DFT results

DFT (r2SCAN) predicts that B2 SrO (under an applied pressure of 10 GPa) has an average volume per atom of 13.9 Å³/atom. In experiments on SrO (Fm-3m) at ambient pressure, the volume is 17.01 Å³/atom (diffraction). DFT (r2SCAN) predicts that TiMo2TaS8 in P-6m2, no. 187 has a density of electronic states g(E) within roughly 0.4 eV on either side of the Fermi level of 0.294 states/eV per atom. rSCAN gives CuTlTe2 in P-4m2 a calculated VBM–CBM gap of 0.00 eV. When CuTlTe2 (phase not stated) is measured, the band gap is 0.9 eV. MACE-MPA-0 (machine-learned potential) predicts that Co7Ni5 in Pmm2, no. 25 (uniaxial strain ε = +1% along [001]) has an E(ε) − E(0) of 0.689 meV/atom and a uniaxial stress σ (positive in tension) of 2.041 GPa. TPSS gives Ag3SO4F in P-43m, no. 215 a direction-averaged hole mass m_h (harmonic mean) of 1.389 m0. DFT (LDA) predicts that beta-MoGe2 in I4/mmm (-0.8% uniaxial strain along [110]) has a density of electronic states g(E) within roughly 0.2 eV on either side of the Fermi level of 0.257 states/eV per atom and an average Fermi velocity of 3.893 10⁵ m/s. DFT-PBEsol predicts that moganite (SiO2) in C2/c (-0.8% biaxial strain in the (010) plane) has a direction-averaged hole mass m_h (harmonic mean) of 2.988 m0, an E(ε) − E(0) of 0.719 meV/atom and a direction-averaged in-plane stress σ_ip (positive for tension) of -0.623 GPa. DFT (r2SCAN) predicts that Zr5VC6 in C2/m, no. 12 ((001) plane strained biaxially by -0.75%) has a density of electronic states g(E) within roughly 0.4 eV on either side of the Fermi level of 0.258 states/eV per atom, an E(ε) − E(0) of 2.353 meV/atom and a direction-averaged in-plane stress σ_ip (positive for tension) of -4.049 GPa. DFT-PBEsol gives Sr3V2O8 in R-3m (-1% biaxial strain in the (10-10) plane) an E(ε) − E(0) of 1.747 meV/atom and a direction-averaged in-plane stress σ_ip (positive for tension) of -1.869 GPa. DFT (r2SCAN) predicts that Ag5Pd3Al in Imm2, no. 44 ((010) plane strained biaxially by -1.2%) has an average volume per atom of 16.0 Å³/atom. mBEEF gives C15 ScIr2 in Fd-3m a density of electronic states g(E) within roughly 0.2 eV on either side of the Fermi level of 0.679 states/eV per atom. B3PW91 predicts that trirutile ZnTa2O6 ((100) plane strained biaxially by +1.5%) has a calculated VBM–CBM gap of 4.64 eV. In the lab, unstrained ZnTa2O6 (Pbcn) shows a band gap of 4.36 eV. PBEsol+DMFT predicts that MnCo2Pd4Pt in Fmm2, no. 42 has a largest screened d-shell local moment in the paramagnetic phase of 4.091 μB and a maximum instantaneous local moment of a d shell of 4.173 μB. r2SCAN+D4 gives CaCd in Pnma, no. 62 a density of electronic states g(E) within roughly 0.2 eV on either side of the Fermi level of 0.770 states/eV per atom. SevenNet-0+D3(BJ) (machine-learned potential) predicts that LuScCu2O2Se2 in P4mm, no. 99 has a B_0 of 113 GPa. TM gives CaO2 in C2/c (remark: doubtful: it includes the strain energy of another functional's geometry) a ΔH_f of -2.11 eV per atom. In experiments on CaO2 (I4/mmm), the formation enthalpy is -157.5 kcal/mol. DFT (r2SCAN) gives L10 CoPt (uniaxial strain ε = -0.5% along [001]) a calculated VBM–CBM gap of 0.00 eV. As measured, unstrained CoPt (phase not stated) has a band gap of 0 eV (metallic, no gap). hybrid DFT (HSE06) predicts that Fe2YO in Imma, no. 74 has a magnetization M of 0.03 μB/atom. LAK predicts that MgSiO3 post-perovskite (under an applied pressure of 4.5 GPa) has an average volume per atom of 8.0 Å³/atom. Measurements on MgSiO3 (Pbca) at ambient pressure find a volume of 10.39 Å³/atom (diffraction). HSE06+D3(BJ) predicts that C10H12P2 in P-1, no. 2 has a calculated E_g (direct) of 3.533 eV. DFT (r2SCAN) predicts that TaW2Ge in Ama2, no. 40 has an average volume per atom of 15.8 Å³/atom. DFT-PBEsol gives orthorhombic FeSi2 ((100) plane strained biaxially by +3%) a direction-averaged hole mass m_h (harmonic mean) of 0.266 m0, an E(ε) − E(0) of 30.29 meV/atom and a direction-averaged in-plane stress σ_ip (positive for tension) of 12.58 GPa. Experiment gives unstrained FeSi2 (Cmce) a hole mass of 0.9 m_e (multi-band fit to Udono's measured conductivity). hybrid DFT (HSE06) predicts that TiAg3 in P4/nmm, no. 129 (remark: doubtful: it includes the strain energy of another functional's geometry) has a ΔH_f of -0.02 eV per atom. OFR2 gives AuHg2AlSe4 in I-42m, no. 121 (remark: doubtful: it includes the strain energy of another functional's geometry) a ΔH_f of -0.36 eV per atom.